* tetragonal Sr₂CuO₂Br₂ (I4/mmm): r2SCAN+rVV10 m_spin(Cu) 0.50 μB
* ZB GaAs: HSEsol shear modulus of a randomly oriented polycrystal 49.5 GPa, Young's modulus (isotropic average) 123 GPa, Poisson coefficient ν in the isotropic approximation 0.237, C11 124 GPa, C12 54.7 GPa, C13 54.7 GPa; vs measured: shear modulus = 47 GPa (polycrystal, 298 K), Young's modulus = 116 GPa, Poisson's ratio = 0.24, C11 = 118.8 GPa (single crystal, 300 K), C12 = 53.8 GPa (zinc blende, 300 K)
* tetragonal ThOSe (P4/nmm): MS2 average volume per atom 18.8 A^3/atom; vs measured: volume = 19.10 Å³/atom (diffraction)
* orthorhombic CsOH (Cmc2₁): SCAN a-axis length 4.309 angstrom, unit-cell parameter b 11.319 angstrom, c 4.477 angstrom
* rock-salt NaCl: PBE0 a-axis length 5.649 angstrom; vs measured: a = 5.64 Å (298 K)
* spinel HgCr₂S₄: r2SCAN+D3 (remark: D3 may have made this false) formation energy per atom -0.89 eV per atom
* millerite (NiS) (R3m): r2SCAN+D3 (remark: D3 may have made this false) formation energy per atom -0.48 eV per atom; vs measured: formation enthalpy = -82 kJ/mol (millerite, 298.15 K)
* monoclinic CeMoO₄Cl (Pc): MS2 formation energy per atom -2.55 eV per atom
* SrO2 (I4/mmm): BEEF-vdW formation energy per atom -1.95 eV per atom; vs measured: formation enthalpy = -641.42 kJ/mol (298 K)
* cubic CdS (F4̄3m): LDA C33 81.5 GPa, C44 27.7 GPa, C66 27.7 GPa
* rock-salt NaBr: vdW-DF-cx formation energy per atom -1.62 eV per atom; vs measured: formation enthalpy = -359.9 kJ/mol, or -1.865 eV/atom (298 K, thermochemical tables)
* B1 YSb: vdW-DF2 C33 124 GPa, C44 26.3 GPa, C66 26.3 GPa
* orthorhombic nickel niobium oxide NiNb₂O₆ (Pbcn): revPBE net magnetic moment μ 0.22 μ_B/atom
* monoclinic potassium copper indium selenide K₂CuIn₃Se₆ (C2/c): PBE+D3 computed band gap E_g 0.76 eV
* orthorhombic zirconium iodide ZrI₃ (Pmmn): PBEsol average volume per atom 37.5 A^3/atom; vs measured: ZrI3 (P63/mcm): volume = 37.78 Å³/atom (diffraction)
* NbFeSb half-Heusler: vdW-DF-cx shear modulus of a randomly oriented polycrystal 85.4 GPa, Young's modulus (isotropic average) 221 GPa, Poisson coefficient ν in the isotropic approximation 0.296, C11 336 GPa, C12 103 GPa, C13 103 GPa
* cubic GdPd₃ intermetallic (Pm3̄m): B3LYP formation energy per atom -1.04 eV per atom; vs measured: formation enthalpy = -319 kJ/mol (powder, direct synthesis calorimetry)
* orthorhombic KV₂O₄(IO₃)₃ (Ima2): BEEF-vdW a-axis length 13.941 angstrom, unit-cell parameter b 10.720 angstrom, c 8.369 angstrom; vs measured: a = 14.136, b = 10.201, c = 8.064 Å (293 K, diffraction, on the paper's own axes)
* chalcopyrite CdSiAs2 (I-42d): PBE0 high-frequency dielectric constant 10.3; vs measured: electronic permittivity = 11.6 (in the basal plane)
* cubic GeTe: PBE0 a-axis length 5.958 angstrom; vs measured: a = 5.986 Å (NaCl type)
* K₄Si₂₃ clathrate: vdW-DF-cx formation energy per atom -0.05 eV per atom
* BSb (F-43m): r2SCANh a-axis length 5.235 angstrom
* tetragonal Mn2B (I4/mcm): r²SCAN formation energy per atom -0.26 eV per atom; vs measured: formation enthalpy = -91.6 kJ/mol, or -0.316 eV/atom (tetragonal, 298 K)
* face-centered cubic Au: optB88-vdW bulk modulus B 142 GPa; vs measured: bulk modulus = 171 GPa (fcc, 298 K, from elastic constants)
* rock-salt LaN (Fm-3m): r2SCAN+D4 formation energy per atom -1.59 eV per atom; vs measured: formation enthalpy = -316.9 kJ/mol (powder, 298 K, oxide melt solution calorimetry)
* Th3P4-type La₃Se₄: PBE0 net magnetic moment μ 0.00 μ_B/atom
* Na2In2SiS6 (Cc), on the r2SCAN structure: HLE17 computed minimum vertical gap between the valence and conduction bands 3.01 eV; vs measured: band gap = 3.27 eV (monoclinic)
* enargite-type Cu₃PS₄: r2SCANh computed band gap E_g 2.19 eV
* tetragonal hafnium silicide Hf₃Si₂ (P4/mbm): rVV10 formation energy per atom -0.70 eV per atom
* Ba3ThSe7 (Imm2): PBE a-axis length 5.868 angstrom, unit-cell parameter b 12.594 angstrom, c 9.618 angstrom
* alunite (KAl₃(SO₄)₂(OH)₆), on the r2SCAN structure: AFQMC, under hydrostatic pressure (remark: in a supercell of 26 atoms, carried to the infinite crystal by the RPA) bulk modulus B 61 GPa
* transjordanite (Ni₂P): vdW-DF3-opt2 formation energy per atom -0.49 eV per atom; vs measured: formation enthalpy = -0.636 eV/atom (298 K)